We ran HSE on RbBrF6 (R-3m) and found that its calculated minimum direct energy gap is 5.20 eV.
We ran HSE on Li3Al2Ta3O12 (R3, #146) and found that its calculated energy band gap is 5.5 eV.
We ran GGA-PBEsol on Cr2CN (P-6m2) and found that its average volume per atom is 8 Å3/atom.
When Li2BC (R3m, #160) is calculated with GGA-PBE, the net spin moment is 0.0 μB/atom.
We ran r²SCAN on minium (Pb3O4) and found that its E_f is -1.2 eV/atom. As measured, it has a formation enthalpy of -718.6 kJ/mol (298 K, Kubaschewski thermochemical tables).
We ran r²SCAN on CoP2 (Pnnm, #58) and found that its E_f is -0.5 eV/atom.
When L-SbOF (Pnma, #62) is calculated with r2SCAN+rVV10, the average volume per atom is 18 Å3/atom. As measured, SbOF (Pnma) has a volume of 16.62 Å³/atom (diffraction).
When La4GeC4 (I-42d, #122) is calculated with r²SCAN, the average volume per atom is 20 Å3/atom.
We ran r2SCAN+rVV10, from the optical spectrum on BaMg2RhH8 (R-3m, #166) and found that its free-carrier plasma frequency ωp is 2.78 eV.
When LiMoF4 (Cmmm, #65) is calculated with r2SCAN+U, the calculated minimum direct energy gap is 4.18 eV.
When In3AsS3 (Amm2, #38) is calculated with r²SCAN, the D_calc is 4.34 g/cm³, the E_hull (compound itself excluded from the hull) is 55 meV atom⁻¹ and the atomization energy per atom is 3.31 eV/atom.
We ran r2SCAN+rVV10 on Cu2FeGaS4 (I-4, #82) and found that its electron density-of-states effective mass is 3.05 m0, its electron effective mass in the lightest direction is 1.52 m0, its m*e along the heaviest axis is 4.33 m0, its energy of the next band above the CBM at the same k-point, relative to the CBM is 0.50 eV, its hole density-of-states effective mass is 1.61 m0 and its hole effective mass in the lightest direction is 1.08 m0.